PBE+D3 run on CdO₃Zn₂ in #8, ε_[100] = +2.25%, uniaxial finished: volume = 14 Å³/atom
PBE run on PbSr in #63 finished: volume = 37 Å³/atom; vs lab value: volume 35.66 Å³/atom (diffraction)
PET-OMat-S (machine-learned potential) run on Al₂Ga₅InN₈ in #119 finished: volume = 12 Å³/atom
LDA run on AlIn₂Sb₃ in #156, ε_[11-20] = +1%, uniaxial finished: volume = 32 Å³/atom
MACE-MPA-0 (machine-learned potential) run on N₂OTi₂ in #36 finished: volume = 17 Å³/atom
PBEsol run on Mo₂NiW in #35, ε_[100] = -1.6%, uniaxial finished: volume = 14 Å³/atom
PBE run on AsFSn in #216, external pressure of 1.5 GPa finished: volume = 20 Å³/atom
PBE+D3 run on CaMg₂Sb₂ in #164, ε_[1-100] = -1.2%, uniaxial finished: volume = 28 Å³/atom; vs lab value: unstrained CaMg2Sb2 (P-3m1): volume 28.51 Å³/atom (diffraction)